First-principles data

compound & space group & case & functional & result & measured \\
\hline
Y$_2$O$_3$ & P-42$_1$c, tetragonal & - & CHGNet 0.3.0 (machine-learned potential) & volume 19 Å³/atom & Y2O3 (Ia-3): volume = 14.91 Å³/atom (diffraction) \\
CuS & P4$_2$/mmc, tetragonal & uniaxial strain ε = -1.5% along [110] & MACE-MPA-0 (machine-learned potential) & energy relative to the unstrained cell 0.255 meV/atom; uniaxial stress, positive in tension -0.302 GPa & - \\
Nb$_7$Pt$_6$ & R-3m, rhombohedral & at the lattice parameters of Nb$_7$Ni$_6$ & PBEsol & mean distance to the nearest neighbour 2.529 Å; mean distance from the Pt site to its 12 nearest neighbours 2.658 Å & - \\
diamond (C) & - & - & vdW-DF2 & volume 6 Å³/atom & volume = 5.67 Å³/atom (diffraction) \\
ZrTi$_3$O$_8$ & C222, orthorhombic & - & PBE & density 4.042 g/cm³; mean distance to the nearest neighbour 1.956 Å; lattice constant a 5.448 Å; lattice constant b 10.03 Å; lattice constant c 5.456 Å; mean distance from the Zr site to its 6 nearest neighbours 2.083 Å & - \\
Fe$_2$PCl & P4mm, tetragonal & uniaxial strain ε = -1% along [110] & r2SCAN+rVV10 & density of states within about 0.2 eV of the Fermi level 0.508 states/eV per atom; mean Fermi velocity 3.231 10⁵ m/s; spin polarisation near the Fermi level 7.20 %; largest spin moment on one atom 2.571 μB & - \\
Sr$_3$Hf$_2$SnO$_9$ & P4/mmm, tetragonal & - & PBEsol & volume 14 Å³/atom & - \\
GeSi3O8 & C2/m & +1% biaxial strain in the (100) plane, other dimensions held & revPBE+D3(BJ) & calculated band gap 3.4 eV & - \\
Hf2TiWSi8 & C222 & +3.38% shear strain between [001] and [100] & PBEsol & density of states within about 0.4 eV of the Fermi level 0.305 states/eV per atom & - \\
NbCoSi$_2$ & P4/mmm, tetragonal & - & r²SCAN & calculated band gap 0.0 eV & - \\
PtCu2Al & R-3m & - & PET-OMat-S (machine-learned potential) & volume 14 Å³/atom & - \\
TaN & P6$_3$/mmc, hexagonal & - & PBEsol & volume 11 Å³/atom & volume = 9.89 Å³/atom (diffraction) \\